{"compound": "AuGeTe4", "space_group": "C2/m, no. 12", "system": "-1.2% isotropic strain within the (010) plane", "method": "DFT-HSE06", "density of states within about 0.2 eV of the Fermi level [states/eV per atom]": 0.370, "energy relative to the unstrained cell [meV/atom]": 1.693, "mean in-plane stress, positive in tension [GPa]": -0.748}
{"compound": "magnesium aluminium oxide spinel", "space_group": "Fd-3m, no. 227", "system": "+2% [110] uniaxial strain, lateral dimensions fixed", "method": "DFT-PBEsol", "static dielectric constant": 8.7, "experimental value": "unstrained MgAl2O4 (Fd-3m): static permittivity = 8.75 (microwave dielectric measurement)"}
{"compound": "TiGe", "space_group": "Immm", "method": "HSEsol", "volume [Å³ per atom]": 17.1}
{"compound": "TiCuAu", "space_group": "I4mm, no. 107", "method": "rev-vdW-DF2", "net magnetic moment [μB per atom]": 0.11}
{"compound": "YSc2In2N5", "space_group": "R-3m, no. 166", "method": "DFT-r2SCAN", "lattice constant a [Å]": 3.313, "lattice constant c [Å]": 39.68, "density [g/cm³]": 6.321, "mean distance to the nearest neighbour [Å]": 2.313, "shortest distance from Sc to its first shell of neighbours [Å]": 2.276, "longest distance from Sc to its first shell of neighbours [Å]": 2.305}
{"compound": "PtRh3", "space_group": "Pmm2, no. 25", "method": "HSE12s", "calculated band gap [eV]": 0.00}
{"compound": "Ti7Ge", "space_group": "Pm-3, no. 200", "method": "DFT-r2SCAN", "density of states within about 0.2 eV of the Fermi level [states/eV per atom]": 1.492, "shear modulus (Hill average) [GPa]": 30.13, "Young's modulus (Hill average) [GPa]": 83.24, "elastic constant C11 [GPa]": 163.1, "elastic constant C12 [GPa]": 93.71, "elastic constant C44 [GPa]": 27.42}
{"compound": "LiTaOsSi", "space_group": "F-43m", "method": "RPA@r2SCAN", "formation energy [eV per atom]": -0.46}
{"compound": "ordered Cd0.25Zn0.75O", "space_group": "P-43m, no. 215", "method": "DFT-r2SCAN", "remark": "without LO-TO splitting", "highest zone-center phonon frequency [cm⁻¹]": 526}
{"compound": "CdZn3SeTe2S", "space_group": "Pm", "method": "DFT-r2SCAN", "hole mass (harmonic mean over directions) [m_e]": 0.248, "highest zone-centre vibration of the computed cell [cm⁻¹]": 270.5, "energy of mixing from CdZn3SeTe3 and CdZn3SeS3 in the Amm2 structure [meV/atom]": 24.50}
{"compound": "In2AlGaB2N6", "space_group": "P1, no. 1", "method": "DFT-PBEsol", "lowest optical phonon at the zone centre (negative if imaginary) [cm⁻¹]": 116.8, "mean electronic relative permittivity": 5.926, "long-wavelength refractive index (mean over directions)": 2.434}
{"compound": "ZrZnGa", "space_group": "C2/m", "method": "SevenNet-0 (machine-learned potential)", "formation energy [eV per atom]": -0.47}
{"compound": "Cs3RbPd2H8", "space_group": "P-4, no. 81", "method": "DFT-PBEsol", "remark": "doubtful", "hole mass (harmonic mean over directions) [m_e]": 7.716}
{"compound": "Li2Sc2Se3Te", "space_group": "C2, no. 5", "method": "DFT-r2SCAN", "formation energy [eV per atom]": -1.54}
{"compound": "LiLuC2O6", "space_group": "R-3, no. 148", "method": "HSE06+BSE", "remark": "doubtful", "binding energy of the lowest direct exciton [eV]": 2.581, "energy of the lowest bright exciton [eV]": 5.351, "refractive index at 589 nm with excitons": 1.819}
{"compound": "Ag2ZnHfTe4", "space_group": "I-4, no. 82", "method": "DFT-r2SCAN", "hole mass (harmonic mean over directions) [m_e]": 0.523}